| Compound | Space group | Case | Functional | Result | measured |
|---|---|---|---|---|---|
| AgGaSeS | Cc | - | r2SCAN | computed least direct gap 1.20 eV | AgGaSeS (alloy, I-42d): band gap 2.33 eV (nanostructure, UV-vis absorption edge extrapolation) |
| YTc2 | P41212 | - | r2SCAN | volume 18.5 Å³ per atom | YTc2 (P63/mmc): volume 18.43 Å³/atom (diffraction) |
| Mg3Rb2Cs2Br4Cl6 | Cmce, orthorhombic | - | r2SCAN | density 3.30 g/cm³; energy above competing phases 8 meV/atom; cohesive energy 3.36 eV/atom | - |
| Ga4GeSe4 | I-4, tetragonal | - | r²SCANh | electronic permittivity 7.80; lowest optical vibration at Γ 83 cm⁻¹; highest vibration at Γ, with the longitudinal shift 300 cm⁻¹ | - |
| (10-11) ClO3F surface | R3m, rhombohedral | - | r²SCAN+rVV10 | surface energy 0.07 J/m² | - |
| W8Hg3Se16 | P-3m1, trigonal | - | r²SCAN+rVV10 | net magnetic moment 0.00 μB per atom | - |
| Mg2Ba4B3C9O15N9 | R3, rhombohedral | - | HSE06 | computed least direct gap 5.84 eV; computed band gap with spin-orbit coupling 5.82 eV; density 3.78 g/cm³; energy above competing phases 26 meV/atom | - |
| Cd4GeTeS5 | Cc, monoclinic | - | r2SCAN | net magnetic moment 0.00 μB per atom | - |
| Zn(NH2)F | I4mm | - | r²SCAN, of the electrons alone, at long wavelengths | birefringence 0.044; refractive index 1.534 | - |
| Ca5Ge2N6 | C2/m | - | r2SCAN | formation energy -0.92 eV per atom | - |
| CoSnTa2O8 | Immm | - | r²SCAN+U | lowest optical vibration at Γ 38 cm⁻¹ | - |
| Sn2Na2Rb2Sb2BrCl | R3m, rhombohedral | temperature: 600, bands: hse06, carriers: electrons, doping: 19 | AMSET without the carriers' screening of phonons (r²SCAN's bands fitted to HSE06's, with spin-orbit coupling) | rate at which polar phonons scatter electrons in the pure crystal at 600 K 132.1 per ps; Seebeck coefficient with 10¹⁹ electrons per cm³ at 600 K by AMSET -352 μV/K | - |
| LiK8Te | P3m1, trigonal | - | r2SCAN | formation energy -0.35 eV per atom | - |
| (001) α-PbO2-type manganese(II) fluoride surface | - | - | r2SCAN | surface energy 0.62 J/m² | - |
| CsTl3Mn2Sn2Te8 | P222 | - | r²SCAN+rVV10 | net magnetic moment 0.00 μB per atom | - |
| ScCu2LuS4 | P3m1, trigonal | temperature: 300 | r2SCAN | lattice thermal conductivity along c at 300 K by the Boltzmann equation in r2SCAN 2.87 W/(m K) | - |
| Sn5Te4I | I4/m | - | r²SCAN+rVV10 | volume 32.7 Å³ per atom | - |
| Mg2BeAl3 | P63/mmc | - | r2SCAN | density 2.30 g/cm³; cohesive energy 2.96 eV/atom; states at Fermi level 0.394 per eV per atom | - |
| SnIn2Te3 | I4/mmm, tetragonal | - | r²SCAN+rVV10 | density 6.62 g/cm³; energy above competing phases 44 meV/atom; cohesive energy 3.03 eV/atom; states at Fermi level 0.35 per eV per atom | - |
| TaNb2Te | P4/nmm | - | r²SCAN+rVV10 | computed band gap 0.00 eV | - |
| Zn4CdO5 | P-4m2, tetragonal | - | HSE06 | formation energy -1.41 eV per atom | - |
| BaSrY2Al2Ti2O12 | Cm | (110) surface | r2SCAN | surface energy 1.34 J/m² | - |
| InMg3H2 | P4mm, tetragonal | - | r2SCAN | volume 15.8 Å³ per atom | - |
| AuBa2P | Fm-3m, cubic | temperature: 600, carriers: holes, doping: 19 | r2SCAN | mobility of holes at 600 K by AMSET along the second-best axis 33 cm²/(V s); share of polar phonons in the pure crystal's scattering of holes at 600 K 93 %; rate at which polar phonons scatter holes in the pure crystal at 600 K 114.5 per ps; mobility with 10¹⁹ holes per cm³ at 600 K by AMSET 30 cm²/(V s); conductivity with 10¹⁹ holes per cm³ at 600 K by AMSET 48 S/cm; peak power factor with holes at 600 K by AMSET along the best axis 71.7 μW/(cm K²) | - |